| formula | symmetry | system | functional | remark | result | measured |
|---|---|---|---|---|---|---|
| La2Sb | #139 | -2% biaxial strain in the (001) plane | DFT (PBE) | - | a 4.560 Å; c-axis length 18.46 Å; crystallographic density Dx 6.913 g/cc; average nearest-neighbor distance ⟨dNN⟩ 3.290 Å; min. Sb–1NN distance 3.323 Å; d_max from Sb to its first coordination shell 3.410 Å | unstrained La2Sb (I4/mmm): a = 4.626, c = 18.06 Å (powder, 298 K, X-ray diffraction), density 6.87 g/cm³ (298 K, X-ray density) |
| InNiCo | #156 | +3% biaxial strain in the (0001) plane, other dimensions held | DFT (PBEsol) | - | density of states within about 0.2 eV of the Fermi energy 1.101 states/eV per atom; spin polarisation in the vicinity of the Fermi level -52.10 %; maximum spin magnetic moment on a single atom 1.143 Bohr magnetons; strain energy 25.99 meV per atom; average in-plane stress (tensile positive) 9.902 GPa | - |
| ordered In0.25Ga0.75N | #221 | - | SevenNet-0 (machine-learned potential) | - | average volume per atom 11 Å³ per atom | - |
| Bi3N5 | Imm2 | - | DFT-LDA | - | density of states within about 0.2 eV of the Fermi energy 0.252 states/eV per atom | - |
| Ga4NiFeLa2 | #38 | - | WC | doubtful: it includes the strain energy of another functional's geometry | ΔEf -0.5 eV atom⁻¹ | - |
| cubic perovskite lanthanum aluminate | - | - | DFT (PBE) | - | average volume per atom 11 Å³ per atom | volume 11.11 Å³/atom (diffraction) |
| B2 GaNi | - | on the lattice of NiAl | r2SCAN meta-GGA | - | average nearest-neighbor distance ⟨dNN⟩ 2.478 Å; average distance from the Ga site to its 8 nearest neighbors 2.478 Å | - |
| Al6P5N | P31m | - | LAK | - | harmonic mean of the directional hole effective masses 0.479 m_e | - |